Computed values

When fcc Ir (Fm-3m) is calculated with PBE, the volume per atom is 14.5 A^3/atom. When it is measured, the volume is 14.15 Å³/atom (diffraction).

We ran WC on the point defect Ge_{C} (next to 6 Ta) in trigonal Al2Ta3TiC2 (P3m1, No. 156) (site fraction 1/8) (remark: doubtful: it includes the strain energy of another functional's geometry) and found that its substitutional energy is 5.18 eV.

We ran r2SCAN on the point defect V_{C}^{0} in cubic Si7C (P-43m, No. 215) (32-atom supercell) and found that its D(E) averaged from about 0.4 eV below to about 0.4 eV above EF is 0.231 states/eV per atom.

We ran PET-OMat-S (machine-learned potential) on monoclinic ordered Sb2Se0.5Te2.5 (Cm, No. 8) and found that its modulus of rigidity (Hill average) is 8.04 GPa and its E_VRH is 19.98 GPa.